crystal	space group	system	method	volume [Å³ per atom]	lab value
AgF4Li	C2/m, monoclinic	-	HSE	12.7	-
Ra2LuSbO6	Fm-3m	-	r²SCAN	15.1	-
double perovskite GeLa2MgO6	-	-	GGA-PBE	12.1	-
manganese(III) arsenate (MnAsO4)	Cmmm, orthorhombic	-	r2SCAN+U	10.1	MnAsO4 (P21/c): volume = 11.89 Å³/atom (293 K, diffraction)
As4Ca3Ga2	C2/c, monoclinic	-	r²SCAN	24.3	-
C6FeMg2N6	P-31m, trigonal	-	r²SCAN	13.1	-
Li2TaB4	P6/mmm	-	r²SCAN	11.1	-
Ru5IrSi4	P4mm	no spin	GGA-PBE	13.0	-
Sr2LaTaO6	R-3	-	HSE	15.2	-
BiLuMgRu	F-43m, cubic	-	r²SCAN	19.7	-
AlOs2V	Fm-3m, cubic	-	r²SCAN	13.5	-
cubic hafnium tungstate	-	-	r2SCANh	17.4	-